First-principles data

Crystal & Symmetry & Case & Functional & Volume [Å³ per atom] & observed \\
\hline
corundum-type titanium sesquioxide & R-3c, no. 167 & - & PBEsol & 10 & volume 10.44 Å³/atom (diffraction) \\
PdSeS & Pca21 & +2% biaxial strain in the (001) plane & rev-vdW-DF2 & 20 & - \\